First-principles data

Q: What does LDA give for SiGe3 [P-4m2] (+2.4% biaxial strain in the (001) plane)?
A: The energy difference ΔE with respect to the unstrained lattice is 10.98 meV per atom and the average in-plane normal stress (+ tensile, − compressive) is 3.333 GPa.

Task: estimate the PET-OMAD-S (machine-learned potential) result for rhombohedral Li₆InAuS₄ (lithium indium gold sulfide) [No. 148].
Answer: lowest optical phonon frequency at Γ (imaginary shown as negative) -46.89 cm-1

Q: What does PET-MAD-S 1.6 (machine-learned potential) give for hexagonal As2 Bi1 Cu3 P1 [No. 187] (remark: without LO-TO splitting)?
A: The highest phonon wavenumber at q = 0 (without LO–TO splitting) is 346 cm-1.

Q: What does PET-MAD-S 1.6 (machine-learned potential) give for trigonal BeHgZn₆S₈ (beryllium mercury zinc sulfide) [No. 156]?
A: The C44 is 27.44 GPa, the Poisson's ratio from the Hill-averaged bulk and shear moduli is 0.312, the longitudinal wave speed cL in a polycrystal is 5.056 km/s, the transverse acoustic velocity vT in polycrystalline form is 2.643 km/s and the elastic Debye temperature θD is 326.1 K.

Task: estimate the rev-vdW-DF2 result for monoclinic VTe₄ (vanadium telluride) [No. 15].
Answer: volume per atom 28.3 A^3/atom

Task: estimate the PET-MAD-S 1.6 (machine-learned potential) result for Zn4CdSeTe4 [P4mm] (remark: without LO-TO splitting).
Answer: highest phonon wavenumber at q = 0 (without LO–TO splitting) 147 cm-1

Q: What does r2SCAN give for trigonal TaSnS₄ (tantalum tin sulfide) [No. 164]?
A: The DOS within ~0.2 eV of EF is 0.307 states/eV per atom.

Task: estimate the WC result for K5CuSb2 [R-3m] (+2.4% biaxial strain in the (0001) plane).
Answer: calculated minimum direct band gap 0.882 eV

Q: What does vdW-DF2 give for NiAg [R-3m]?
A: The magnetization M is 0.19 μB/atom.

Task: estimate the r2SCAN result for trigonal K₂TiF₆ (potassium titanium fluoride) [No. 164] (+4.5% shear strain between [11-20] and [1-100]).
Answer: energy difference ΔE with respect to the unstrained lattice 1.900 meV per atom and shear stress 0.944 GPa

Q: What does PBE give for rhombohedral ordered AlIn₀.₅Ga₀.₅S₃ [No. 146]?
A: The CBM effective mass is 0.14 mₑ.

Q: What does PBEsol give for KBaTiNbO6 [F-43m]?
A: The volume per atom is 12.6 A^3/atom.

Q: What does PET-OMAD-S (machine-learned potential) give for delafossite PdCoO2 [R-3m] (-1.2% uniaxial strain along [11-20])?
A: The energy difference ΔE with respect to the unstrained lattice is 1.181 meV per atom and the applied uniaxial stress (σ > 0 for tension) is -3.132 GPa.

Task: estimate the PBE result for rhombohedral LaAl₂BiO₆ (lanthanum aluminum bismuth oxide) [No. 155].
Answer: hole effective mass (harmonic mean over directions) 1.867 mₑ

Q: What does PBEsol give for NiAs-type SnCu (at 3 GPa)?
A: The volume per atom is 17.8 A^3/atom.
Experiment gives SnCu (P63/mmc) at ambient pressure a volume of 19.33 Å³/atom (diffraction).

Q: What does PBEsol give for a 2D sheet of ordered InCl₀.₅Br₀.₅ (+1% biaxial strain in its plane)?
A: The CBM effective mass is 0.30 mₑ.